DFT results

At the GFN1-xTB (tight binding) level, B<sub>2</sub>PN (I-42d, #122) shows a cell volume per atom of 9 A^3/atom. According to DFT-r2SCAN, In2GaP2As (P3m1) has a cell volume per atom of 25 A^3/atom. At the DFT-HSE06 level, NbAlN<sub>2</sub> (P3m1, #156) shows a cell volume per atom of 12 A^3/atom. According to r2SCAN+SOC, TaMoW<sub>6</sub> (Cmmm, #65) has a cell volume per atom of 16 A^3/atom. At the DFT-r2SCAN level, SrAg<sub>2</sub>Ga (R-3m, #166) shows a cell volume per atom of 24 A^3/atom. At the DFT-PBEsol level, K2RuZnC6N6 (Fm-3m) shows a cell volume per atom of 18 A^3/atom. At the DFT-PBEsol level, ordered CaAuP<sub>0.5</sub>As<sub>0.5</sub> (P3m1, #156) (at a pressure of 4 GPa) shows a cell volume per atom of 20 A^3/atom. At the MACE-MPA-0 (machine-learned potential) level, InGaS2 (P21/m) (+1.6% biaxial strain in the (010) plane) shows a cell volume per atom of 32 A^3/atom. According to SevenNet-l3i5 (machine-learned potential), Lu<sub>2</sub>BiTe (R-3m, #166) has a cell volume per atom of 29 A^3/atom. At the AM05 level, TiNbSiGe (Pmm2, #25) (remark: doubtful) shows a cell volume per atom of 15 A^3/atom. According to r2SCAN+rVV10, B3N2As (I-4m2) (at 7.5 GPa) has a cell volume per atom of 8 A^3/atom. According to DFT-PBEsol, TaV<sub>2</sub>C<sub>2</sub> (R-3m, #166) has a cell volume per atom of 11 A^3/atom. According to DFT-PBEsol, ordered Ta<sub>0.75</sub>Nb<sub>0.25</sub>As<sub>0.25</sub>Sb<sub>0.75</sub> (Cm, #8) has a cell volume per atom of 20 A^3/atom. According to DFT-r2SCAN, BiTaO4 (Cm) has a cell volume per atom of 15 A^3/atom. Experiment gives BiTaO4 (Pnna) a volume of 13.72 Å³/atom (diffraction). According to MS-B86bl, ZrTi<sub>2</sub>Pd (P4/mmm, #123) has a cell volume per atom of 18 A^3/atom. At the r2SCAN+SOC level, Y<sub>2</sub>ZrP<sub>3</sub> (I4/mmm, #139) ((001) in-plane biaxial strain of -0.5%) shows a cell volume per atom of 21 A^3/atom.